| Crystal | Symmetry | System | Theory | Remark | Result | observed |
|---|---|---|---|---|---|---|
| MnCu6Ga | Amm2 | - | PBEsol | - | density of electronic states g(E) within roughly 0.4 eV on either side of the Fermi level 0.412 states/eV per atom; maximum atom-resolved spin moment 3.607 μB | - |
| tetragonal IrRhCo2 | I-4m2 | - | r2SCAN | - | density of electronic states g(E) within roughly 0.4 eV on either side of the Fermi level 1.113 states/eV per atom; spin polarization around the Fermi energy -14.70 %; maximum atom-resolved spin moment 1.980 μB | - |
| tetragonal MnAgIn2Te4 | I-42m | Hg at the In position (Hg_In), sublattice concentration 1/8 | PBEsol | - | density of electronic states g(E) within roughly 0.4 eV on either side of the Fermi level 0.294 states/eV per atom; spin polarization around the Fermi energy -67.36 %; cell spin magnetic moment 17.33 μB; maximum atom-resolved spin moment 3.982 μB | - |
| tetragonal Hf3In4 | P4/mbm | - | r2SCAN | - | density of electronic states g(E) within roughly 0.4 eV on either side of the Fermi level 0.619 states/eV per atom | - |
| tetragonal Ba2CuN2 | I4/mmm | neutral O at an interstitial site (O_i), cell size N_atoms = 25 | HSE06 | - | density of electronic states g(E) within roughly 0.4 eV on either side of the Fermi level 0.471 states/eV per atom | - |
| triclinic Zr7As4 | P-1 | neutral Zr vacancy (V_Zr) (site 3 of 8), cell size N_atoms = 44 | HSE12s | - | density of electronic states g(E) within roughly 0.4 eV on either side of the Fermi level 0.526 states/eV per atom | - |
| Rh3CuAl2 | P4/mmm | Ga substituting for Al, 1 in 8 | r2SCAN+SOC | - | density of electronic states g(E) within roughly 0.4 eV on either side of the Fermi level 0.547 states/eV per atom | - |
| α-FeSi2 | - | - | r2SCAN | - | density of electronic states g(E) within roughly 0.4 eV on either side of the Fermi level 0.392 states/eV per atom | - |
| tetragonal BaMgAg | I4/mmm | neutral Ag vacancy (V_Ag), cell size N_atoms = 30 | r2SCAN+SOC | - | density of electronic states g(E) within roughly 0.4 eV on either side of the Fermi level 0.746 states/eV per atom | - |
| orthorhombic NbCrCo | Amm2 | neutral Nb on the Co site (Nb_Co) (next to 4 Co, 2 Cr and 6 Nb), cell size N_atoms = 36 | PBEsol | - | density of electronic states g(E) within roughly 0.4 eV on either side of the Fermi level 1.194 states/eV per atom | - |
| tetragonal SrAu2Al2 | P4/nmm | - | HSEsol | - | density of electronic states g(E) within roughly 0.4 eV on either side of the Fermi level 0.387 states/eV per atom | - |
| orthorhombic NbRhNi2 | Pmmn | Pd at the Rh position (Pd_Rh), sublattice concentration 1/8 | r2SCAN+rVV10 | - | density of electronic states g(E) within roughly 0.4 eV on either side of the Fermi level 0.615 states/eV per atom | - |
| monoclinic ordered Zr0.5Ti0.5Se2 | P2/m | Sb at the Zr position (Sb_Zr), sublattice concentration 1/4 | LDA | - | density of electronic states g(E) within roughly 0.4 eV on either side of the Fermi level 0.306 states/eV per atom | - |
| CaTaPd6 | P4/mmm | neutral H interstitial, 32-atom cell | r2SCAN | doubtful | density of electronic states g(E) within roughly 0.4 eV on either side of the Fermi level 0.189 states/eV per atom | - |
| cubic Pd2AgSe4 | Fd-3m | - | optB88-vdW | - | density of electronic states g(E) within roughly 0.4 eV on either side of the Fermi level 0.503 states/eV per atom | - |
| tetragonal ScRh2Sn | P4/mmm | - | r2SCAN+rVV10 | - | density of electronic states g(E) within roughly 0.4 eV on either side of the Fermi level 0.542 states/eV per atom | - |
| orthorhombic Pt4Zn3Au | Fmm2 | - | SG4 | - | density of electronic states g(E) within roughly 0.4 eV on either side of the Fermi level 0.408 states/eV per atom; energy of mixing ΔE_mix (reference states: PtZn and PtAu, both in space group Pmmn) -3.483 meV/atom | - |
| trigonal RuGa2Al6 | P31m | neutral Ga vacancy (V_Ga), cell size N_atoms = 27 | r2SCAN-L | - | density of electronic states g(E) within roughly 0.4 eV on either side of the Fermi level 0.349 states/eV per atom | - |
| Zr2Ti2NbN5 | R3m | neutral Nb-on-Ti antisite (site 2 of 2), 40-atom cell | r2SCAN+SOC | doubtful: the cells may differ in a second way, such as a distortion that only some of them made, so their differences needn't come from the stated change | density of electronic states g(E) within roughly 0.4 eV on either side of the Fermi level 0.376 states/eV per atom | - |
| monoclinic TaWV2C4 | P2/m | Mo at the W position (Mo_W), sublattice concentration 1/4 | HSE06 | - | density of electronic states g(E) within roughly 0.4 eV on either side of the Fermi level 0.357 states/eV per atom | - |
| hexagonal SrIn5 | P6/mmm | neutral O at an interstitial site (O_i), cell size N_atoms = 36 | HISS | doubtful | density of electronic states g(E) within roughly 0.4 eV on either side of the Fermi level 0.412 states/eV per atom | - |
| cubic PtSbS | P213 | Te at the S position (Te_S), sublattice concentration 1/8 | r2SCAN | - | density of electronic states g(E) within roughly 0.4 eV on either side of the Fermi level 0.396 states/eV per atom | - |
| cubic PdAl2 | Fm-3m | Ag at the Pd position (Ag_Pd), sublattice concentration 1/8 | PBEsol | - | density of electronic states g(E) within roughly 0.4 eV on either side of the Fermi level 0.386 states/eV per atom | - |
| cubic Ba2FeWO6 | Fm-3m | - | r2SCAN | - | density of electronic states g(E) within roughly 0.4 eV on either side of the Fermi level 0.257 states/eV per atom; spin polarization around the Fermi energy -99.83 %; maximum atom-resolved spin moment 3.809 μB | Ba2FeWO6 (I4/m): ordered moment = 3.49 μB (for Fe, 10 K, neutron powder diffraction) |